Calculated properties

Hf3Zr2VN6 in P3m1, +1% biaxial strain in the (0001) plane / MACE-MPA-0 (machine-learned potential) / average volume per atom: 12 Å3/atom
IrRh6In in P4/mmm, +3% uniaxial strain along [001] / r2SCAN+SOC / average volume per atom: 15 Å3/atom
ordered PtGeTe0.5Se0.5 in #4, uniaxial strain ∥ [010]: +1% / PBEsol / average volume per atom: 19 Å3/atom
ordered NiSe1.5S0.5 in #12, ε_biax = -0.75% in the (010) plane / r2SCAN+D3(BJ) / average volume per atom: 17 Å3/atom
Cu2HgZrS2Te2 in C2, -1.5% uniaxial strain along [001] / PET-OMat-S (machine-learned potential) / average volume per atom: 26 Å3/atom
Sc3SbSe2Te4 in #6 / MACE-MPA-0+D3(BJ) (machine-learned potential) / average volume per atom: 27 Å3/atom
RuCa2O4 in #64, at 12 GPa / PBEsol (remark: doubtful) / average volume per atom: 11 Å3/atom; vs observed: RuCa2O4 (Pbca) at ambient pressure: volume 12.69 Å³/atom (diffraction)
GeS2 in P42/nmc, at 3 GPa / r2SCAN+D3(BJ) / average volume per atom: 20 Å3/atom; vs observed: GeS2 (I-42d) at ambient pressure: volume 22.88 Å³/atom (diffraction)
BiAlSe in #11 / rev-vdW-DF2 / average volume per atom: 30 Å3/atom
Hg5MgSeTe5 in #156 / MS1 / average volume per atom: 33 Å3/atom
LiAlO2 in I-42d / N12 / average volume per atom: 10 Å3/atom; vs observed: LiAlO2 (P41212): volume 10.43 Å³/atom (345 K, diffraction)
wurtzite-stannite ZnCu2GeS4 in #31, uniaxial strain ∥ [010]: -1.6% / MACE-MPA-0+D3(BJ) (machine-learned potential) / average volume per atom: 18 Å3/atom
ScPtCo2 in P4/mmm / PBEsol (remark: doubtful: it relaxed to a cell whose proportions differ from the given one's by over 8%) / average volume per atom: 13 Å3/atom
WV3O8 in Cmmm, -2% biaxial strain in the (001) plane / PBEsol / average volume per atom: 10 Å3/atom
In3AlN2Sb2 in Pmm2 / PET-OMAD-S (machine-learned potential) / average volume per atom: 22 Å3/atom
ordered Cd0.875Zn0.125Se0.125Te0.875 in #160 / r2SCAN / average volume per atom: 34 Å3/atom